According to GGA-PBE, hexagonal Y2O2S (P-3m1) (+2% biaxial strain in the (11-20) plane) has a calculated direct band gap of 3.155 eV.
At the GGA-PBEsol level, barium aluminum tantalate (P4/mmm) shows a calculated direct band gap of 1.333 eV.
According to r²SCAN, bismuth orthovanadate (P4/nbm) (+0.8% uniaxial strain along [100]) has a calculated direct band gap of 1.684 eV.
At the HSE06@PBE level, Ba2SnO4 (I4/mmm) (on the lattice of Ba2PbO4) shows a calculated direct band gap of 4.164 eV.
According to GGA-PBE, Pb3STe2 (P-3m1) has a calculated direct band gap of 0.732 eV.
At the r2SCAN+rVV10 level, CaSn2ZnO4 (P4mm) (at 2 GPa) shows a calculated direct band gap of 1.996 eV.
According to GGA-PBEsol, B2 potassium bromide has a calculated direct band gap of 4.287 eV. Experimentally, KBr (rock salt, Fm-3m) has a band gap of 7.4 eV (mostly low-temperature values).
According to GW (G0W0@PBE), cubic perovskite strontium zirconium oxide has a calculated direct band gap of 5.240 eV.
At the HSE03 level, lithium iodide (P63mc) (-1.5% biaxial strain in the (0001) plane) shows a calculated direct band gap of 5.282 eV. As measured, LiI (P63mc) has an optical gap of 6.12 eV (film, exciton spectrum).
At the HSE06@PBE level, LiPb2O6I (Fm-3m) shows a calculated direct band gap of 3.912 eV.
At the HSE06@PBE level, Ge4S2SeTe (Pm) (+1% biaxial strain in the (001) plane) shows a calculated direct band gap of 1.259 eV.
According to HSE06@PBE, ordered Sn0.5Ge0.5O (Cm) has a calculated direct band gap of 3.049 eV.